{"formula": "Cr3GaN", "sg": "R-3m", "case": "silicon on the gallium site, 1 out of 7", "xc": "LDA", "density of states N(E) averaged over approximately E_F ± 0.4 eV [states/eV per atom]": 1.085}
{"formula": "Ca2MgNi2", "sg": "Immm", "case": "(100) surface, 10.3 Å film", "xc": "OFR2", "work function Φ [eV]": 3.04}
{"formula": "Ta2Co3Cu3", "sg": "Cm", "case": "(010) surface, 5.4 Å film", "xc": "PBEsol", "⟨d_NN⟩ [Å]": 2.452, "slab thickness d between the centres of the outermost atoms [Å]": 3.591, "smallest interatomic separation [Å]": 2.388}
{"formula": "LaSc3O6", "sg": "R3", "case": "neutral Sc vacancy (site 1 of 3), 40-atom cell", "xc": "r2SCAN+D3(BJ)", "net spin magnetisation per cell [μB]": 3, "maximum local spin moment [μB]": 0.606}
{"formula": "CaAgZnSi2", "sg": "I-4m2", "case": "neutral silver vacancy, 25-atom cell, chemical potentials of the pure elements", "xc": "LDA", "remark": "doubtful: it includes the strain energy of another functional's geometry", "E_form [eV]": 1.18}
{"formula": "V3Si", "sg": "Fm-3m", "xc": "PBEsol", "volume [Å³ per atom]": 12.6, "experiment": "V3Si (Pm-3n): volume = 13.15 Å³/atom (diffraction)"}
{"formula": "Mg2SnGeN4", "sg": "Pmn21", "case": "indium on the tin site, 1 out of 4", "xc": "PBEsol", "energy of substitution [eV]": 1.74}
{"formula": "Sn5Ge9", "sg": "Cm", "xc": "SG4", "density of states N(E) averaged over approximately E_F ± 0.4 eV [states/eV per atom]": 0.085}
{"formula": "BaSi4O9", "sg": "P-6c2", "case": "In substituting for Si (6-fold site), 1 in 8", "xc": "TASK", "calculated largest energy gap near the Fermi level [eV]": 6.863, "calculated energy separation between the highest filled and lowest empty states [eV]": 0.000}
{"formula": "La2AgF8", "sg": "C2/m", "case": "(010) face, 16.9 Å slab", "xc": "r2SCAN+SOC", "density of states N(E) averaged over approximately E_F ± 0.2 eV [states/eV per atom]": 0.439}
{"formula": "Ag2Ga2SSe3", "sg": "C2", "case": "(100) face, 10.9 Å slab", "xc": "r2SCAN+D3(BJ)", "ionization potential (IP) [eV]": 6.34}
{"formula": "ScZrRh6", "sg": "P4/mmm", "case": "neutral scandium vacancy, simulation box of 32 atoms", "xc": "N12", "density of states N(E) averaged over approximately E_F ± 0.4 eV [states/eV per atom]": 1.004}
{"formula": "Ru2B3", "sg": "P63/mmc", "case": "gallium on the boron site (3-fold site), doped with 16.7% gallium", "xc": "revTPSS", "density of states N(E) averaged over approximately E_F ± 0.4 eV [states/eV per atom]": 0.313}
{"formula": "ScPtIn2", "sg": "I4/mmm", "case": "(100) face, 11.2 Å slab", "xc": "LDA", "remark": "doubtful: it includes the strain energy of another functional's geometry", "surface energy [J m⁻²]": 1.21}
{"formula": "Cs2K2ZnSb2", "sg": "R-3m", "xc": "HSE06", "effective mass of electrons [m₀]": 0.25}
{"formula": "Y2C", "case": "(001) film, about 8 Å thick, with Lu for the outermost Y", "xc": "PBEsol", "work function Φ [eV]": 2.93}
{"formula": "Zr6C2N", "sg": "P42/mnm", "case": "(001) surface, 10.0 Å film", "xc": "HSE06", "calculated energy gap [eV]": 0.00}
{"formula": "MgCdTe2", "sg": "Cm", "case": "(010) face, 6.9 Å slab", "xc": "PBEsol", "ionization potential (IP) [eV]": 5.49}
{"formula": "NiPSe3", "sg": "R-3", "case": "sheet, 2 layers", "xc": "PBEsol+DMFT", "remark": "not the ground state", "calculated energy gap [eV]": 2.00, "experiment": "bulk NiPSe3 (C2/m): optical gap = 1.2 eV"}
{"formula": "Sr3Sn2O7", "sg": "Cmcm", "case": "gold on the tin site, 1 out of 4", "xc": "PBEsol", "remark": "doubtful", "net spin magnetisation per cell [μB]": 0.250, "maximum local spin moment [μB]": 0.096}
{"formula": "Ca4SmB3O10", "sg": "Cm", "case": "strontium on the calcium site (site 1 of 2), 1 out of 8", "xc": "HSE06", "remark": "doubtful", "calculated largest energy gap near the Fermi level [eV]": 4.540}
{"formula": "RuPt4Pd3", "sg": "I4/mmm", "case": "(100) face, 9.7 Å slab", "xc": "mBEEF", "remark": "doubtful: it includes the strain energy of another functional's geometry", "surface energy [J m⁻²]": 2.00}
{"formula": "Pd3AgCu2", "sg": "P-3m1", "case": "(10-10) surface, 7.1 Å film", "xc": "PBEsol", "surface energy [J m⁻²]": 1.80}
{"formula": "Ba7Sr4Ca", "case": "film with its surfaces parallel to the (10-10) planes, film thickness ~12 Å, plane indexed on the ordered lattice", "xc": "WC", "calculated energy gap [eV]": 0.00}
{"formula": "InBi (indium monobismuthide)", "sg": "I4/m", "case": "(110) face, 8.5 Å slab", "xc": "r2SCAN", "work function Φ [eV]": 4.23}
{"formula": "Pt4Cu3", "sg": "I4/mmm", "case": "(100) surface, 4.1 Å film", "xc": "r2SCAN+SOC", "work function Φ [eV]": 4.95}
{"formula": "ZrMoO4", "sg": "Cmmm", "case": "neutral molybdenum vacancy, 24-atom cell, chemical potentials of the pure elements", "xc": "LDA", "remark": "doubtful: it includes the strain energy of another functional's geometry", "E_form [eV]": 1.38}
{"formula": "V3Al", "sg": "Pm-3n", "case": "As substituting for Al, 12.5% As", "xc": "HSE06", "remark": "doubtful: the cells may be in different spin or electronic states, so their differences needn't come from the stated change", "density of states N(E) averaged over approximately E_F ± 0.4 eV [states/eV per atom]": 0.667, "spin polarization P close to the Fermi level [%]": -32.44, "net spin magnetisation per cell [μB]": 13.78, "maximum local spin moment [μB]": 0.963}
{"formula": "6R-tantalum disulphide", "case": "cerium on the tantalum site (site 2 of 2), 1 out of 8", "xc": "SevenNet-l3i5 (machine-learned potential)", "remark": "doubtful: it includes the strain energy of another functional's geometry", "energy of substitution [eV]": -0.02}
{"formula": "Mg3RhPt2In3", "sg": "P-62m", "xc": "PBEsol", "a [Å]": 7.682, "c-axis lattice parameter [Å]": 3.154, "density [g/cm^3]": 9.379, "⟨d_NN⟩ [Å]": 2.766, "smallest interatomic separation [Å]": 2.692}
{"formula": "TaNb5Mo6", "sg": "C2/m", "case": "manganese on the niobium site (site 3 of 3), 1 out of 10", "xc": "PBEsol", "density of states N(E) averaged over approximately E_F ± 0.4 eV [states/eV per atom]": 0.659}
{"formula": "InAl3As2Sb2", "sg": "P3m1", "case": "(11-20) face, 4.2 Å slab", "xc": "HSE06", "ionization potential (IP) [eV]": 5.80}